Simulation summary

| formula | space group | system | functional | remark | electron affinity [eV] | expt. |
|---|---|---|---|---|---|---|
| RbYS2 | R-3m | (11-20) surface, 8.2 Å film | DFT (r2SCAN) | - | 1.81 | - |
| CsCNS | Pnma | (100) surface, 11.9 Å film | DFT (PBEsol) | - | 1.32 | - |
| SnGeS2 | Cm, #8 | (010) face, 5.9 Å film | revPBE | - | 3.71 | - |
| zinc-blende gallium arsenide | F-43m, #216 | (110) face, 16.3 Å film | DFT (PBEsol) | - | 4.12 | electron affinity 4.07 eV (single crystal, (110) face, photoelectric threshold minus gap) |
| GeSb2Te4 | R3m | sheet, 1 layer | r²SCAN+rVV10 | doubtful | 4.72 | - |
| zinc-blende cadmium telluride | - | (110) face, 9.1 Å film | HSE06@PBE | - | 3.42 | CdTe (zinc blende, F-43m): electron affinity 4.3 eV |
| CuZn2As2O8 | P-1 | (001) surface, 6.3 Å film | PBEsol0 | - | 4.87 | - |
| PbCdSSe | R3m | (11-20) surface, 4.0 Å film | DFT (r2SCAN) | - | 3.22 | - |
| Ge2Si3 | C2/m, #12 | (001) face, 10.7 Å film, hydrogen-capped | DFT (PBEsol) | - | 3.65 | - |
| CoIrCl6 | - | atomically thin sheet | WC | - | 5.33 | - |
| fluorite cadmium fluoride | - | (111) face, 6.3 Å film | DFT (PBE) | - | 5.09 | CdF2 (fluorite, Fm-3m): electron affinity 4 eV (single crystal, photoemission yield) |
| BiSb3SeTe5 | Cm, #8 | atomically thin sheet, 1 layer | PBE+D3(BJ) | - | 4.28 | - |
| PbSnO2 | Pmma, #51 | atomically thin sheet, 2 layers | HSE06@PBE | - | 2.75 | - |
| WSe2 (tungsten diselenide) | - | atomically thin sheet | DFT (PBEsol) | - | 3.46 | - |
| In2SeS | R3m, #160 | atomically thin sheet, 3 layers | PBE+D3(BJ) | doubtful | 4.57 | - |
| In3Ga2P4As | Imm2, #44 | (010) face, 4.1 Å film | DFT (r2SCAN) | - | 3.65 | - |
| Ga5NP3As | Imm2, #44 | (100) face, 5.6 Å film | optB88-vdW | - | 5.08 | - |
| Sn3S2Se4 | Cm, #8 | atomically thin sheet, 1 layer | optB86b-vdW | doubtful | 5.28 | - |
| GaBAl2As2Sb2 | Cm, #8 | (010) face, 10.0 Å film | DFT (r2SCAN) | - | 4.38 | - |
| InGaPAs | R3m, #160 | (11-20) face, 4.0 Å film | hybrid DFT (HSE06) | - | 3.35 | - |
| zinc-blende SiGe | - | (110) face, 11.9 Å film, hydrogen-capped | DFT (PBE) | - | 3.49 | - |
| CaGaGeH | P3m1 | (11-20) surface, 10.4 Å film | PBE+D3 | - | 3.63 | - |
| wurtzite aluminum nitride | - | (10-10) face, 10.7 Å film | PBE+D3(BJ) | - | 2.87 | AlN (wurtzite, P63mc): electron affinity 1.9 eV (298 K) |
| antiferrodistortive strontium titanate | - | (100) face, 11.0 Å film | DFT (PBEsol) | - | 3.77 | SrTiO3 (perovskite, Pm-3m): electron affinity 4.1 eV (single crystal) |